cobalt triantimonide skutterudite (with r2SCAN cell and atomic positions) was studied in PBEsol+DMFT at 600 K with a fixed double counting, paramagnetic, where its calculated E_gap equals 0.2 eV. In the lab, CoSb3 (Im-3) shows a band gap of 0.23 eV (skutterudite). Within vdW-DF2, orthorhombic lithium indium disulfide (LiInS2) (Pna21, #33) is found to have an atomic volume of 24 Å³/atom. When it is measured, the volume is 22.43 Å³/atom (diffraction). δ-titanium(II) hydride (Fm-3m, #225) was studied in B3LYP, where its net magnetization equals 0.1 Bohr magnetons per atom. monoclinic Na7Co2O6 (C2/c, #15) was studied in MS2, where its spin moment of cobalt equals 2.43 μ_B and its spin moment of oxygen equals 0.24 μ_B. Within G₀W₀@r2SCAN, plus r2SCAN's shift by spin-orbit coupling, triclinic K2Au2SnS4 (P-1, #2) (structure from r2SCAN with the rVV10 vdW correction) is found to have a calculated minimum direct band gap of 3.37 eV. cubic Mn5Si3O12 (Ia-3d, #230) was studied in r2SCAN0, where its compression modulus equals 165 GPa. As measured, Mn5Si3O12 (Ia-3d) has a bulk modulus of 151.6 GPa (garnet (blythite), isothermal, high-pressure X-ray diffraction). Within DFT-LDA, monoclinic CeMoO4Cl (Pc, #7) is found to have a spin moment of cerium of 0.43 μ_B and a spin moment of molybdenum of 0.03 μ_B. monoclinic KSi2P3 (C2/c, #15) was studied in BEEF-vdW, where its E_form equals -0.4 eV/atom. Within HSE06, corrected for spin-orbit coupling, δ-caesium lead iodide is found to have an E_form of -1.1 eV/atom. Experiment gives it a formation enthalpy of -538.9 kJ/mol (solution calorimetry in DMSO). Within r2SCAN0, rock-salt rubidium chloride is found to have a calculated E_gap of 7.3 eV. When it is measured, the band gap is 8.5 eV. cesium hexaiodostannate(IV) double perovskite was studied in LAK (remark: without LO-TO splitting), where its top zone-centre optical mode equals 153 cm-1. monoclinic KAsSe2 (Cc, #9) (structure from r2SCAN with the rVV10 vdW correction) was studied in PBE0, where its calculated E_gap equals 3.0 eV. bcc Fe (Im-3m) was studied in vdW-DF3-opt2, where its spin moment of iron equals 2.18 μ_B. When it is measured, the ordered moment is 2.2 μB (for Fe, by neutron scattering). Within r2SCAN+rVV10, tetragonal dodecacalcium hepta-aluminate (Ca12Al14O33) (I-4, #82) is found to have an energy required to separate the solid into free neutral atoms of 6.26 eV/atom. Within LAK, B2 caesium bromide (structure from r2SCAN with the rVV10 vdW correction) is found to have a calculated E_gap of 5.3 eV. In the lab, CsBr (Pm-3m) shows a band gap of 7.3 eV. Within DD-r2SCANH with spin-orbit coupling, Zn2P2S6 (C2/m) (on the r2SCAN+rVV10 structure) is found to have a calculated minimum direct band gap of 3.95 eV.